Simulation summary

tetragonal CuZnAuSiTe4 [I-4] by r2SCAN meta-GGA => bulk elastic modulus 55 GPa
monoclinic K2Na2Sr2Hg2BiSbAs2 [Pm] by r2SCAN meta-GGA => bulk elastic modulus 23 GPa
Sc3C4 [P2/c] by r2SCAN meta-GGA => bulk elastic modulus 145 GPa [measured: Sc3C4 (P4/mnc): bulk modulus = 144 GPa]
rhombohedral Na2Li2SrBi2 [R-3m] by r2SCAN+rVV10 => bulk elastic modulus 27 GPa
tetragonal ScFeRh2 [P4/mmm] by r2SCAN meta-GGA => bulk elastic modulus 177 GPa
cubic Hf3WN6 [Ia-3] by r2SCAN meta-GGA => bulk elastic modulus 249 GPa
tetragonal Fe3Ag3Zn2 [P4/mmm] by r2SCAN meta-GGA => bulk elastic modulus 120 GPa
TiPt5Zn2 [P4/mmm] by r2SCAN meta-GGA => bulk elastic modulus 224 GPa
CsHo2Te3 [P-3m1] by r2SCAN meta-GGA => bulk elastic modulus 38 GPa
rhombohedral K4Ba3Bi7O21 [R3] by r2SCAN+rVV10 => bulk elastic modulus 126 GPa
monoclinic NbVO5 [Cm] by r2SCAN+rVV10 => bulk elastic modulus 134 GPa
rhombohedral Zr3C2O2 [R-3m] by r2SCAN meta-GGA => bulk elastic modulus 224 GPa
hexagonal Pb2Be4O7 [P63mc] by DFT (PBEsol) => bulk elastic modulus 166 GPa
PbSnGeTe3 [Cm] by r2SCAN+rVV10 => bulk elastic modulus 34 GPa
monoclinic Mo3Te2Se4 [Cm] by r2SCAN+rVV10 => bulk elastic modulus 43 GPa
AgGe2P3 [Cmc21] by r2SCAN meta-GGA => bulk elastic modulus 65 GPa
tetragonal Sc2O [I41/amd] by r2SCAN meta-GGA => bulk elastic modulus 121 GPa
tetragonal Mg2CuAgSb2 [I-4c2] by r2SCAN meta-GGA => bulk elastic modulus 67 GPa
cubic Zr3Nb13 [Pm-3m] by r2SCAN meta-GGA => bulk elastic modulus 150 GPa
trigonal NaLi2Ca3Mg3SbAs2Te3 [P31m] by r2SCAN meta-GGA => bulk elastic modulus 41 GPa
tetragonal MnFe2Pt [P4/mmm] by r2SCAN meta-GGA => bulk elastic modulus 160 GPa
tetragonal AgCuMgGeTe4 [I-4] by r2SCAN meta-GGA => bulk elastic modulus 46 GPa
monoclinic Ba6IrO2 [C2/c] by r2SCAN+rVV10 => bulk elastic modulus 10 GPa
cubic Ti12Ir2PtSi [Fm-3] by r2SCAN meta-GGA => bulk elastic modulus 159 GPa
NbSiO4 [I41/amd] by r2SCAN meta-GGA => bulk elastic modulus 218 GPa
tetragonal CsPt2SnGe [I4mm] by DFT (PBEsol) => bulk elastic modulus 42 GPa
tetragonal MgBe4S5 [I-4] by r2SCAN+rVV10 => bulk elastic modulus 89 GPa
TiNiSb [F-43m] by DFT-LDA => bulk elastic modulus 152 GPa
orthorhombic Sn2OIF [Ama2] by r2SCAN meta-GGA => bulk elastic modulus 19 GPa
tetragonal Mg3VS4 [I4/mmm] by r2SCAN+rVV10 => bulk elastic modulus 86 GPa
cubic ordered Sr0.25Ca0.75Te [Pm-3m] by r2SCAN meta-GGA => bulk elastic modulus 39 GPa
TiWN2 [P63/mmc] by DFT (PBEsol) => bulk elastic modulus 337 GPa